Computed values

hawleyite (CdS) was studied in PET-OMAD-S (machine-learned potential), where its shear modulus (Hill average) equals 16.67 GPa, its Young's modulus (Hill average) equals 45.79 GPa, its elastic constant C11 equals 72.41 GPa, its elastic constant C12 equals 53.96 GPa, its elastic constant C44 equals 24.77 GPa and its Poisson's ratio (Hill average) equals 0.373. Experimentally, CdS (P63mc) has a Poisson's ratio of 0.364 (isotropic average of measured elastic constants). Experimentally, CdS (hexagonal, P63mc) has a shear modulus of 15 GPa (polycrystal, 293 K) and a Young's modulus of 42 GPa (polycrystal, 293 K).